DFT results

Within r²SCAN+rVV10, Reuss's bound at 300 K, orthorhombic silver telluride [P2₁2₁2₁, orthorhombic] is found to have a bulk modulus in the Reuss approximation at T = 300 K from the r2SCAN meta-GGA of 56 GPa. When Ag2Te (monoclinic beta-Ag2Te, P21/c) is measured, the bulk modulus is 66.48 GPa (powder, 300 K, high-pressure XRD).